- MoWTe4 in No. 187: HSE06+D3 atomic volume 23.0 Å^3/atom
- Bi4BaO6Cl2 in No. 139: r2SCAN+rVV10 atomic volume 18.7 Å^3/atom
- NbTe4 (niobium tetratelluride) in No. 124: r2SCAN+rVV10 atomic volume 29.4 Å^3/atom [observed: volume = 28.88 Å³/atom (diffraction)]
- NaSbP2O8 in No. 12: r2SCAN+rVV10 atomic volume 12.3 Å^3/atom
- BeO (beryllium oxide) in No. 58: r2SCAN meta-GGA atomic volume 6.9 Å^3/atom [observed: BeO (P63mc): volume = 6.90 Å³/atom (diffraction)]
- Be2Y2SiO7 in No. 113: r2SCAN meta-GGA atomic volume 10.5 Å^3/atom [observed: volume = 10.50 Å³/atom (diffraction)]
- Zn2(NH2)F3 in Cm: HSE06 hybrid DFT atomic volume 12.6 Å^3/atom
- Pd2YSb in No. 225: r2SCAN meta-GGA atomic volume 19.4 Å^3/atom
- Nb9S in P4/mmm, no spin: r2SCAN meta-GGA atomic volume 17.4 Å^3/atom
- Cd2PtMg6 in No. 189: r2SCAN meta-GGA atomic volume 20.3 Å^3/atom
- TaLiN2 in No. 166: r2SCAN meta-GGA atomic volume 10.4 Å^3/atom
- V2WOs2Si in Cmmm: r2SCAN meta-GGA atomic volume 13.5 Å^3/atom